Simulation summary

1. GeZrTiO6 (space group P3m1): PBE density 5.641 g/cm³, mean distance to the nearest neighbour 2.039 Å, lattice constant a 3.530 Å, lattice constant c 8.396 Å, mean distance from the Ge site to its 8 nearest neighbours 2.094 Å
2. monoclinic NbFeSe₄ (space group Cm), under biaxial strain of -0.5% in the (100) plane: PBE+D3(BJ) longest distance from Fe to its first shell of neighbours 2.431 Å, strain normal to the (100) plane 0.363 %
3. hexagonal ordered W₀.₅Mo₀.₅Se₂ (space group P-6m2): B3PW91 computed smallest direct gap 2.314 eV; vs experimental value: W0.5Mo0.5Se2 (alloy, P63/mmc): smallest direct gap = 1.6 eV (80 K, reflectance)
4. cubic perovskite HfPbO₃: PBEsol volume 14.0 Å³ per atom; vs experimental value: HfPbO3 (Pbam): volume = 14.10 Å³/atom (100 K, diffraction)
5. B2 AlNi: r²SCAN (remark: without LO-TO splitting) highest zone-center phonon 311 cm⁻¹
6. W2Mo3 (space group R-3m): PBEsol volume 15.8 Å³ per atom
7. orthorhombic CoTiGe₂ (space group Pmn2₁): AM05 density of states within about 0.2 eV of the Fermi level 0.590 states/eV per atom
8. CdI2-type ZrSe₂, fixed SnSe₂ cell: PBE+D3(BJ) elastic constant C33 40.52 GPa, elastic constant C44 13.67 GPa, Poisson's ratio (Hill average) 0.184
9. Pb2ZrNbO6 (space group P4mm): PBEsol density 8.311 g/cm³, mean distance to the nearest neighbour 2.113 Å, lattice constant a 5.809 Å, lattice constant c 4.112 Å, mean distance from the Nb site to its 5 nearest neighbours 1.994 Å
10. CuLiBr₂, atomically thin sheet, in-plane uniaxial ε = +0.5%, ⊥ shortest lattice translation: LDA (remark: doubtful: the reference from which the result counts may be unsound) electron affinity 3.20 eV
11. cubic SrTiO3 (space group Pm-3m), +1% uniaxial strain along [111]: rigid-ion Morse (force field) (remark: without LO-TO splitting) highest zone-center phonon 693 cm⁻¹; vs experimental value: unstrained SrTiO3 (cubic perovskite, Pm-3m): highest zone-centre phonon = 546.1 cm⁻¹ (single crystal, 300 K, FTIR reflectivity)
12. molybdomenite (PbSeO₃), -0.5% [100] uniaxial strain: rev-vdW-DF2 computed band gap 2.85 eV; vs experimental value: unstrained PbSeO3 (P21/m): band gap = 3.17 eV
13. α-quartz GeO₂ (space group P3₁21): SevenNet-l3i5+D3(BJ) (machine-learned potential) lowest optical phonon at the zone centre (negative if imaginary) 117.2 cm⁻¹
14. cubic TlCsCl₃ (space group Fm-3m), +2% [110] uniaxial strain: rSCAN electron effective mass 0.30 electron masses
15. monoclinic ordered Rb₀.₅K₀.₅Au₃S₂ (space group Cm): PBE volume 29.1 Å³ per atom
16. trigonal Ga₆P₂AsSb₃ (space group P3m1): PET-MAD-S 1.6 (machine-learned potential) (remark: without LO-TO splitting) highest zone-center phonon 355 cm⁻¹
17. hexagonal Ga₂SbF (space group P-6m2): rev-vdW-DF2 computed band gap 0.00 eV
18. hexagonal InIO₃ (space group P6₃22), fixed LiIO₃ cell: PBE density of states within about 0.2 eV of the Fermi level 0.292 states/eV per atom
19. orthorhombic ordered Ga₀.₈Al₀.₂P (space group Imm2): PBE volume 20.9 Å³ per atom
20. orthorhombic Zr₂BiLiO₆ (space group Pmm2): MACE-MPA-0+D3(BJ) (machine-learned potential) (remark: without LO-TO splitting) highest zone-center phonon 766 cm⁻¹
21. cubic ZrBaO₃, (110) in-plane biaxial strain of +2.4%, no out-of-plane cell relaxation: PBE (remark: without LO-TO splitting) highest zone-center phonon 433 cm⁻¹; vs experimental value: unstrained ZrBaO3 (cubic perovskite, Pm-3m): highest zone-centre phonon = 516 cm⁻¹ (single crystal, infrared reflectivity with Kramers-Kronig analysis)
22. rhombohedral Ni₂PtFe₂ (space group R-3m): PBEsol density of states within about 0.2 eV of the Fermi level 0.829 states/eV per atom, spin polarisation near the Fermi level -55.97 %, largest spin moment on one atom 2.694 μB
23. cubic SnCo₂Li (space group Fm-3m): BLYP bulk modulus 110 GPa
24. cubic NbPbO₃ (space group Pm-3m), under biaxial strain of -3.6% in the (001) plane: PET-OMAD-S (machine-learned potential) energy relative to the unstrained cell 44.27 meV/atom, mean in-plane stress, positive in tension -16.19 GPa